Simulation summary

[MACE-MPA-0 (machine-learned potential)] In3PAs2 [Pmm2], +1% biaxial strain parallel to (001): atomic volume = 29 Å3/atom
[LDA] 6H-ZnS, under uniaxial strain of -1.5% in the [0001] direction: atomic volume = 18 Å3/atom [experiment: unstrained ZnS (10-layer polytype, P63mc): volume = 19.76 Å³/atom (diffraction)]
[WC] SnSi7 [Amm2]: atomic volume = 22 Å3/atom
[PET-OMAD-S (machine-learned potential)] Al2PAs [F-43m]: atomic volume = 22 Å3/atom
[PBE+D3(BJ)] Se [P3121], +2.4% biaxial strain in the (0001) plane: atomic volume = 25 Å3/atom [experiment: unstrained Se (P3121): volume = 27.26 Å³/atom (diffraction)]
[PBEsol] GaAlN2 (gallium aluminum nitride) [Pmc21]: atomic volume = 11 Å3/atom
[PET-MAD-S 1.6 (machine-learned potential)] Ta2ZrC3 (tantalum zirconium carbide) [P-3m1]: atomic volume = 12 Å3/atom
[rev-vdW-DF2] CdSnSSe [Pm], +1.5% biaxial strain parallel to (001): atomic volume = 25 Å3/atom